formula	space group	system	method	remark	result	experiment
VRaSe3	Cmc21	-	DFT-HSE06	-	computed Eg (direct) 1.28 eV	-
LiBS3	P21/c	-	r2SCAN+rVV10	-	K0 28 GPa	-
Cr2SiO4	Fddd	-	Boltzmann equation in r2SCAN+U	without scattering by spins	κ_lat anisotropy ratio (max/min) at room temperature from BTE calculations using r2SCAN with a Hubbard U correction 3.11; smallest principal value of the lattice thermal conductivity tensor at room temperature from the Boltzmann transport equation with r²SCAN+U 6.75 W m⁻¹ K⁻¹; mean phonon thermal conductivity κph at room temperature calculated using r2SCAN with a Hubbard U correction 14.07 W m⁻¹ K⁻¹	-
ordered PdIn0.5Al0.5	P4/mmm	-	DFT-PBEsol	-	volumetric mass density 9.43 g cm⁻³; signed distance to the hull of all other phases (positive above) 8 meV/atom; density of states at the Fermi energy 0.32 per eV per atom	-
Pb2Y	I41/amd	-	DFT-r2SCAN	-	net magnetization 0.00 μ_B/atom	-
TiNaK2OF5	I4	-	DFT-r2SCAN	-	net magnetization 0.00 μ_B/atom	-
In3Sc3Se7	P21/m	temperature: 300, mass of: Sc, mass: 114.8	Boltzmann equation in PET-MAD, on a structure that the potential relaxed and DFT didn't, with Sc's mass set to 114.8	-	wave-like tunneling fraction of κL at room temperature from the Boltzmann transport equation with a machine learning potential and one element's atomic mass altered 18.00 %; proportion of heat-carrying phonon scattering due to 4-phonon interactions at room temperature (Peierls-Boltzmann equation, machine-learning force field, one element assigned a different mass) 13.0 %; mean free path Λ50 at which the normalized cumulative κ_lat reaches 0.5 (BTE with an ML potential, one element's mass modified, T = 300 K) 11.0 nm; κ_lat(300 K) along the a axis from the BTE with MLIP force constants and mass substitution on one element 0.73 W m⁻¹ K⁻¹; b-axis lattice thermal conductivity κ_lat at room temperature with mass substitution on one element (machine-learned interatomic potential, phonon BTE) 1.51 W m⁻¹ K⁻¹; c-axis lattice thermal conductivity κl at room temperature from Boltzmann transport with a machine-learning force field (MLFF) and a modified mass for one atomic species 0.52 W m⁻¹ K⁻¹	-
GaCuSr2	R3m	-	DFT-r2SCAN	-	λ × mean-squared phonon energy from r2SCAN (SOC correction included, if any) 51 meV²; logarithmic moment ω_log of the Eliashberg spectral function at the r2SCAN level, after any spin-orbit correction 9.5 meV	-
YNi2B2C	I4/mmm	-	DFT-PBEsol	-	K0 200 GPa	bulk modulus 201.6 GPa (single crystal, 77 K, from ultrasonic single-crystal elastic constants)
C40 CrSi2(11-21) surface	P6222	nonmagnetic calculation	DFT-r2SCAN	-	surface energy σ 2.16 J m⁻²	-
Ti5Si4(211) surface	P41212	-	DFT-r2SCAN	-	surface energy σ 2.18 J m⁻²	-
Sb3Te2	P-3m1	gap: HSE06, wavelength: 193, period: 100, width: 30, height: 150	r2SCAN+rVV10, with independent particles	-	film refractive index at 193 nm 1.15; optical constant k of the film at 193 nm 1.46	-
CoZrH3	Cmcm	wavelength: 633, thickness: 10	DFT-r2SCAN	-	CIE b* 2; C* (CIE L*C*h) 2; solar absorptance of a flat surface 54 %; T_vis (daylight, 10 nm thick film) 25 %	-
Ho4Sb3Te	Pm-3m	-	DFT-r2SCAN	-	room-temperature resistivity 21.7 uOhm cm	-
ZrLaSbO6	P312	-	G0W0 from r2SCAN, before the exciton	-	computed G0W0 band gap without excitonic effects 5.84 eV	-
ZrB	R-3m	-	r2SCAN+D4	-	net magnetization 0.00 μ_B/atom	-
MnNiLu2O6	P21/c	-	r2SCAN+U	-	modulus of elasticity in shear 96 GPa; Young's modulus 248 GPa	-
Y5SbTe4	I4/mmm	-	DFT-r2SCAN	-	volume per atom 29.6 Å³/atom	-
CrOF	Pmmn	temperature: 300	Boltzmann equation in the hybrid HSE06+D3	without scattering by spins	average κL at room temperature (HSE06, BTE) 57.99 W m⁻¹ K⁻¹; HSE06 Boltzmann-transport lattice thermal conductivity κl along the poorest-conducting direction at room temperature 6.16 W m⁻¹ K⁻¹; κL anisotropy (max/min) at room temperature from the HSE06 phonon BTE 18.01	-
Hf3C2O	Immm	-	DFT-r2SCAN	-	ΔHf -1.67 eV per atom	-
BiNaO2	C2/c	-	DD-r2SCANH with spin-orbit coupling	-	Eg^dir − Eg (DD-r2SCANH) 0.00 eV	-
Cu5CsSe3	Pmma	-	HSE06 with spin-orbit coupling	-	conduction-band density of states mass md* on the n-type side 0.64 m_e; computed difference between the lowest direct and fundamental band gaps (E_dir − Eg) 0.03 eV	-
Ni3Ca2O8	C2/m	-	AMSET without the carriers' screening of phonons (r2SCAN's bands fitted to HSE06's, with spin-orbit coupling)	-	AMSET hole drift mobility at T = 600 K 2 cm²/(V s); (S²σ)_max for hole doping (AMSET, T = 600 K) 3.5 μW/(cm K²); thermoelectric power from AMSET for 10¹⁹ holes/cm³ at 600 K 529 μV/K; p-type zT_max at 600 K for an assumed κ_lat 0.19; hole drift mobility along the second-best axis at T = 600 K from AMSET 3 cm²/(V s); polar optical phonon scattering rate of holes in the pure crystal at 600 K 224.0 per ps	-
CuBSeS	I212121	-	DFT-r2SCAN	-	r2SCAN high-frequency relative permittivity 8.35	-
CoMn	Pm-3m	-	r2SCAN+rVV10, with independent particles	-	optical constant k of the film at 365 nm 3.72; film refractive index at 365 nm 3.02	-
CrGeO4	I41md	-	DFT-r2SCAN	-	maximum atomic magnetic moment μ_max 1.78 μB; μ_0M_s 0.41 T; energy gain of the FM state over the most stable alternative spin configuration 30 meV per magnetic atom	-
B2 CoFe	Pm-3m	-	r2SCAN+rVV10	-	maximum atomic magnetic moment μ_max 3.08 μB; μ_0M_s 2.48 T; absolute spin polarisation at the Fermi level 19 %; energy gain of the FM state over the most stable alternative spin configuration 340 meV per magnetic atom	ordered moment 2.9 μB (for Fe, ordered alloy, neutron diffraction and magnetometer), saturation magnetisation 2.433 T (wairauite)
AlZn2CuSe4	I-42m	-	an optimally tuned hybrid with spin-orbit coupling	-	computed bandgap 2.80 eV	-
ZrAg2TeO6(11-23) surface	R-3	-	DFT-r2SCAN	-	IP 5.20 eV	-
SnInAgS4	Imma	-	a thermal average over PBEsol's bands (fitted to HSE06's)	-	n-type conductivity effective mass 0.19 m_e	-
BaMo2O12As2	P21/c	-	DFT-r2SCAN	-	net magnetization 0.00 μ_B/atom	-
Ni3P3O11	P21/c	-	r2SCAN+U	-	mean free path at which the normalized cumulative κph reaches 0.5 at room temperature in r²SCAN+U BTE calculations 42.9 nm; Γ_4ph/Γ_total of heat-carrying phonons at room temperature (r2SCAN+U, BTE) 4.6 %	-